Task: estimate the revPBE result for Ce4AuPdCu2 [Pmmm].
Answer: density of states within about 0.2 eV of the Fermi level 2.285 states/eV per atom

Q: What does PET-OMat-S (machine-learned potential) give for Mn2AlBi [Pmn2_1]?
A: The bulk modulus is 52 GPa.

Q: What does MACE-MPA-0+D3(BJ) (machine-learned potential) give for CaAl2ZrO6 [I-42m] (remark: without LO-TO splitting)?
A: The highest zone-center phonon is 795 cm⁻¹.

Q: What does MACE-MPA-0+D3(BJ) (machine-learned potential) give for brownmillerite Sr2In2O5 [Ima2]?
A: The volume is 15.8 Å³ per atom.
Experimentally, it has a volume of 15.46 Å³/atom (diffraction).